We ran r²SCAN on Be₃CdTe₄ (P4̄3m) (remark: without LO-TO splitting) and found that its top optical phonon is 469 cm-1. When TiNbMoRu (F4̄3m) is calculated with BEEF-vdW, the lowest optical phonon at the zone centre (negative if imaginary) is 194.9 cm⁻¹. When CdIn4P4Se (R3m) is calculated with AM05, the mean electron mass is 0.04 m_e. When ScTiCuGa (P4mm) is calculated with HSE06, the energy of formation is -0.3 eV/atom. When HfTiNiSi₃ (Amm2) is calculated with HSE12s, the density of states within about 0.2 eV of the Fermi level is 0.490 states/eV per atom. When Al₄BNSb₄ (R3m) is calculated with PET-OMat-S (machine-learned potential), the energy of formation is 0.1 eV/atom. We ran PBEsol on ordered VMo₀.₂₅W₀.₇₅ (Fmmm) and found that its longitudinal speed of sound in a polycrystal is 5.464 km/s, its transverse speed of sound in a polycrystal is 2.639 km/s and its elastic Debye temperature is 363.9 K. We ran SevenNet-l3i5 (machine-learned potential) on Ti₄C₃N (Pm3̄m) (remark: without LO-TO splitting) and found that its top optical phonon is 598 cm-1. We ran rVV10 on GaF (Imma) and found that its density is 4.181 g/cm³, its mean distance to the nearest neighbour is 2.026 Å, its lattice constant a is 4.356 Å, its lattice constant b is 4.861 Å, its lattice constant c is 6.658 Å and its mean distance from the F site to its 2 nearest neighbours is 2.147 Å. When VTaGe4 (C2/m) (at 10 GPa) is calculated with optB88-vdW, the density of states within about 0.2 eV of the Fermi level is 0.362 states/eV per atom. When CaCdGe (P4/nmm) (on the lattice of CaMgGe) is calculated with AM05, the calculated band gap is 0.0 eV. When SrZn2GaGe (I4mm) is calculated with r²SCAN, the resistivity from phonons at 300 K (in the basal plane) is 13.43 μΩ cm, the resistivity from phonons at 300 K (along c) is 29.23 μΩ cm, the electron-phonon coupling constant λ is 0.356 and the electrons' mean free path at 300 K is 12.53 nm. When Hf2NbSn (P4/mmm) is calculated with r²SCAN (remark: without LO-TO splitting), the top optical phonon is 193 cm-1. We ran r²SCAN on CdZn₄S₂Se₃ (R3m) and found that its volume is 23 Å³/atom. We ran PBEsol on ReRh2 (Cmcm) (at 7.5 GPa) (remark: without LO-TO splitting) and found that its top optical phonon is 276 cm-1. When Hf2NbC3 (P-3m1) (+0.8% uniaxial strain along [0001]) is calculated with PBEsol, the lowest optical phonon at the zone centre (negative if imaginary) is 119.3 cm⁻¹. We ran PBEsol on Zn3Si (Pmmm) (on the lattice of Cu3Si) and found that its electron-phonon coupling constant λ is 0.422 and its electrons' mean free path at 300 K is 17.40 nm. We ran r²SCAN on ScZr₃C (Pm3̄m) (in the ScZr₃O lattice) and found that its lowest optical phonon at the zone centre (negative if imaginary) is 141.2 cm⁻¹. When LaInTe₂ (Amm2) is calculated with HSE06, the calculated smallest direct gap is 0.599 eV. Experiment gives unstrained Mg2GeO4 (Fd-3m) a volume of 10.01 Å³/atom (diffraction). When γ-Mg₂GeO₄ (biaxial ε_∥ = -1%, (001) plane) is calculated with LDA, the volume is 10 Å³/atom. When B₂AsN (P4̄m2) is calculated with SG4, the calculated band gap is 0.0 eV. We ran r²SCAN+D3(BJ) on PtNO₂F₆ (Cmmm) (under an applied pressure of 1.5 GPa) and found that its lattice constant b is 6.816 Å, its lattice constant c is 5.486 Å, its density is 4.906 g/cm³, its mean distance to the nearest neighbour is 1.658 Å, its shortest distance from F to its first shell of neighbours is 1.882 Å and its longest distance from F to its first shell of neighbours is 1.899 Å. When Ba₄N₂ClI (R3̄m) is calculated with PET-OMat-S (machine-learned potential) (remark: without LO-TO splitting), the top optical phonon is 365 cm-1. When BiSb₃SeTe₅ (Cm) is calculated with SevenNet-0+D3(BJ) (machine-learned potential), the energy of formation is -0.2 eV/atom. When BaSrAuGa (R3m) (on the lattice of BaSrIrGa) is calculated with r²SCAN (remark: doubtful), the Drude plasma energy (along c) is 1.200 eV and the resistivity times mean free path, ρλ (along c) is 75.35 10⁻¹⁶ Ω m². We ran HSE12s on Ti₂PdAu (Fm3̄m) and found that its lowest optical phonon at the zone centre (negative if imaginary) is -84.53 cm⁻¹. We ran HSEsol on TaWS₂Se₂ (P3m1) (biaxial ε_∥ = +2%, (0001) plane) and found that its calculated band gap is 0.0 eV. When Ta₂Fe₂Ir₃Rh (Fmmm) is calculated with LDA, the density of states within about 0.2 eV of the Fermi level is 0.846 states/eV per atom, the spin polarisation near the Fermi level is -32.40 % and the largest spin moment on one atom is 1.415 μB. When La2Ga2TeSe3 (Pm) is calculated with PBEsol, the energy of formation is -1.3 eV/atom. When Cs₂AuBr (R3̄m) is calculated with r²SCAN, the volume is 49 Å³/atom. We ran SevenNet-0 (machine-learned potential) on HgZn₂CdSSe₃ (Cm) and found that its shear modulus (Hill average) is 15.55 GPa, its Young's modulus (Hill average) is 42.24 GPa, its highest zone-centre vibration of the computed cell is 243.7 cm⁻¹, its energy of mixing from HgZn3SSe3 and HgCd3SSe3 in the Cm structure is 5.909 meV/atom, its Poisson's ratio (Hill average) is 0.358 and its longitudinal speed of sound in a polycrystal is 3.513 km/s. We ran r²SCAN on NaMnCl3 (R-3) (-1.5% biaxial strain in the (11-20) plane) and found that its net moment is 1.0 μB/atom.